Calculated properties

At the PBE level, the (110) face of Ag₂LiGe (No. 225) (9.1 Å film) shows a surface energy per unit area of 0.7 J/m². According to PBEsol, the (100) face of polar orthorhombic zirconium(IV) oxide (10.5 Å film) has a VBM depth below vacuum of 7.3 eV. At the PBE level, the (100) surface of MgZn4SeTe4 (Imm2) (4.4 Å film) shows a VBM depth below vacuum of 5.5 eV. According to PBEsol, In₂CuS₄ (No. 227) has a ΔEf of -0.4 eV atom⁻¹. At the PBEsol level, MoNbCN (No. 156) shows a lattice parameter a of 2.939 angstrom and a unit-cell parameter c of 5.466 angstrom. At the r2SCAN level, the (100) face of Ta₂Zr₃C₅ (No. 166) (8.4 Å film) (remark: doubtful: it includes the strain energy of another functional's geometry) shows a surface energy per unit area of 4.3 J/m². According to SevenNet-l3i5 (machine-learned potential), a neutral Zr vacancy in HfZrTiN3 (P3m1) (24-atom cell, from the pure elements) has an E_form of 2.7 eV. At the r2SCAN level, Pt substituting for Ni in Ni2Cu3 (R-3m) (25% Pt) shows a N(E) within ~0.4 eV of EF of 0.686 states/eV per atom and a spin polarization near the Fermi level of -40.71 %. At the PBE level, the (110) surface of GaPO4 (C2221) (9.7 Å film) shows an electron affinity χ of 3.8 eV. At the PBEsol level, the (112̄0) face of ZnK₄As₂ (No. 166) (11.4 Å film) shows an electron affinity χ of 2.3 eV. At the PBEsol level, the (110) face of Ru₂HfSc (No. 123) (4.6 Å film) (remark: doubtful: it includes the strain energy of another functional's geometry) shows a surface energy per unit area of 2.3 J/m². As measured, Sc2O3 (Ia-3) has a band gap of 6.3 eV. At the PBE level, B-type scandium sesquioxide shows a theoretical minimum vertical band gap of 3.821 eV. According to HSE06@PBE, a (10-11) film of LiNbO3 (about 9 Å thick, with Se for the outermost O) has a theoretical band-gap energy of 3.4 eV. According to r2SCAN, the (010) surface of C54 TiGe2 (Fddd) (6.5 Å film) (remark: doubtful: it includes the strain energy of another functional's geometry) has a surface energy per unit area of 1.2 J/m². As measured, SiO2 (P3221) has a band gap of 9.0 eV (quartz, approximate). According to HSE06@PBE, α-quartz SiO2 (P3221) has a theoretical band-gap energy of 7.6 eV. At the LDA level, GaBNSb (R3m) shows a N(E) within ~0.4 eV of EF of 0.124 states/eV per atom. According to PBE, the (11-20) surface of HgZnSe2 (P3m1) (6.2 Å film) has a VBM depth below vacuum of 5.7 eV. According to PBEsol, the (112̄0) face of SnInAg (No. 156) (5.1 Å film) (remark: doubtful: it includes the strain energy of another functional's geometry) has a surface energy per unit area of 0.6 J/m². At the PBEsol level, Al incorporated on the Ga sublattice in 2H-gallium monoarsenide (1 in 24) shows a lattice parameter a of 3.988 angstrom, a unit-cell parameter c of 6.575 angstrom, a mean dopant–neighbour distance over the 4 closest atoms of 2.453 angstrom and a lattice volume change on a per-atom basis of 0.079 %. Experimentally, SrTiO3 (Pm-3m) has a band gap of 3.2 eV (powder, photoelectrochemical photocurrent spectrum). According to PBEsol0, cubic perovskite strontium titanium trioxide has a theoretical width of the largest electronic gap close to EF of 3.953 eV and a theoretical energy gap between occupied and unoccupied states of 3.953 eV. According to PBEsol, AlRuTi₂ (No. 123) (remark: without LO-TO splitting) has a highest optical phonon frequency at Γ of 321 cm-1. At the PBE level, the (001) surface of HfTi4N5 (Immm) (22.9 Å film) shows a work function Φ of 3.0 eV. At the WC level, the (010) face of calcium diantimonide (No. 11) (10.7 Å film) shows a N(E) within ~0.2 eV of EF of 0.538 states/eV per atom. According to PBE, Ge incorporated on the Ga sublattice (next to 4 Li, 1 Pd and 3 Pt) in Ga₂PdPtLi₄ (No. 160) (1 in 8) has an energy of substitution of 0.0 eV.